Computed values

Mn3Co3Ni2 in Immm, +3% (100) biaxial strain | WC | total magnetic moment per atom: 1.67 μB per atom
Rh8Cu in I4/mmm | HSE12 | calculated VBM–CBM gap: 0.00 eV
ZrMo3Se2Te6 in P3m1 | revTPSS | N(E) within ~0.4 eV of E_F: 0.291 states/eV per atom
Pb3Sn2S3Te2 in R3m | PET-OMAD-S (machine-learned potential) | ΔH_f: -0.43 eV/atom
Sr4CaZn in P4/mmm, -1.2% (001) biaxial strain | optPBE-vdW | N(E) within ~0.2 eV of E_F: 1.148 states/eV per atom | strain energy per atom: 0.939 meV atom⁻¹ | mean in-plane stress (negative in compression): -0.326 GPa
Cd2FeHgTe4 in Pmm2 | DFT (r2SCAN) | volume per atom: 33.4 Å3/atom
BaSrRh2O6 in P3m1 | mBEEF | volume per atom: 14.3 Å3/atom
PtPd2Al in P4/mmm, at the lattice parameters of PtPd2In | DFT (r2SCAN) | N(E) within ~0.2 eV of E_F: 0.797 states/eV per atom | Fermi-surface average of v_F: 3.668 10⁵ m/s | G_VRH: 44.80 GPa | polycrystalline Young's modulus (Hill): 119.3 GPa | elastic constant C11: 156.2 GPa | elastic constant C12: 88.78 GPa
NaC in Immm | hybrid DFT (HSE06) | calculated minimum direct energy gap: 4.766 eV
CS2 in P42/mnm, at 0.5 gigapascals | HSE03 | calculated minimum direct energy gap: 3.608 eV
Cr2FePt9 in P4/mmm | BLYP (remark: doubtful: it includes the strain energy of another functional's geometry) | ΔH_f: -0.17 eV/atom
Hf2TaW6 in C2/m, on the lattice of Ti2TaW6 | DFT (r2SCAN) | calculated VBM–CBM gap: 0.00 eV
Hf2Sn3Te10 in P-3m1 | r2SCAN+D3(BJ) | calculated density: 6.864 g/cm3 | average nearest-neighbor distance ⟨d_NN⟩: 2.919 Å | a-axis length: 4.051 Å | c-axis lattice parameter: 33.85 Å | average Te-site bond length (3 nearest neighbors): 2.919 Å
AgCu2Bi4 in R-3m, at 3 GPa | hybrid DFT (HSE06) | volume per atom: 23.7 Å3/atom
CaTiIrAl in P4/nmm, -1.5% biaxial strain in the (110) plane | SCAN+rVV10 (remark: doubtful: the average over energy may be far from the value at the Fermi level itself, and can even change the other way) | N(E) within ~0.2 eV of E_F: 0.295 states/eV per atom
CoMnF6 in R-3 | CHGNet 0.3.0 (machine-learned potential) | min. optical phonon freq. at Γ (imag. as negative): 105.6 cm⁻¹
tetragonal SrTiO3 in I4/mcm, +1.5% (110) biaxial strain | hybrid DFT (HSE06) | calculated VBM–CBM gap: 3.28 eV [expt.: unstrained SrTiO3 (perovskite, I4/mcm): band gap = 3.26 eV (single crystal, 3 K, optical absorption)]
Sc9Al3SO2 in P-3m1 | SevenNet-l3i5 (machine-learned potential) | bulk modulus B: 112 GPa
Lu2SnSe in R-3m | DFT (PBEsol) | ΔH_f: -1.12 eV/atom
LiLa2FeO6 in R-3, -3% (11-20) biaxial strain | DFT (PBEsol) (remark: not the ground state; doubtful) | hole effective mass (harmonic mean over directions): 1.027 m₀
Ta5VCo10 in Immm, +3% (001) biaxial strain | DFT (PBEsol) | N(E) within ~0.4 eV of E_F: 0.990 states/eV per atom | degree of spin polarisation around E_F: 4.13 % | maximum local spin moment: 0.621 μ_B | mean in-plane stress (negative in compression): 9.144 GPa
Ga7Bi2 in P-31m | DFT (r2SCAN) | volume per atom: 22.0 Å3/atom
Cd5SSeTe3 in R3m, on the lattice of Hg5SSeTe3 | GW (G₀W₀@r2SCAN) | calculated VBM–CBM gap: 1.00 eV
CrRuFeAl in F-43m | RPA@PBEsol (remark: doubtful: it includes the strain energy of another functional's geometry) | ΔH_f: -0.22 eV/atom
MnFe2PtCo2 in Cmmm | PET-OMat-S (machine-learned potential) | G_VRH: 58.53 GPa | polycrystalline Young's modulus (Hill): 158.4 GPa | Hill-averaged Poisson ratio: 0.353 | longitudinal acoustic velocity (polycrystalline average): 4.974 km/s | isotropic aggregate V_S: 2.371 km/s | Debye characteristic temperature from elastic data: 339.9 K
YBO2Se in Cmc21, uniaxial strain ε = +1.2% along [010] | B1WC | calculated VBM–CBM gap: 3.40 eV [expt.: unstrained YBO2Se (Cmc21): band gap = 3.45 eV (optical)]
GeSi8C in R3m | WC (remark: doubtful: it includes the strain energy of another functional's geometry) | ΔH_f: 0.20 eV/atom
MnGaB in Cmmm | DFT (r2SCAN) | volume per atom: 10.8 Å3/atom
Ti3Mo13 in Amm2 | MACE-MPA-0 (machine-learned potential) | G_VRH: 92.31 GPa | polycrystalline Young's modulus (Hill): 248.4 GPa | Hill-averaged Poisson ratio: 0.346 | longitudinal acoustic velocity (polycrystalline average): 6.538 km/s | isotropic aggregate V_S: 3.176 km/s | Debye characteristic temperature from elastic data: 423.6 K
Pt7Co in Fm-3m | PET-OMat-S (machine-learned potential) | longitudinal acoustic velocity (polycrystalline average): 3.962 km/s | isotropic aggregate V_S: 1.797 km/s | Debye characteristic temperature from elastic data: 243.7 K
AgNiI4 in C2, sheared by +3% between the [010] and [100] axes | hybrid DFT (HSE06) | calculated VBM–CBM gap: 0.79 eV
KCoGaF6 in P312 | DFT (r2SCAN) | total magnetic moment per atom: 0.33 μB per atom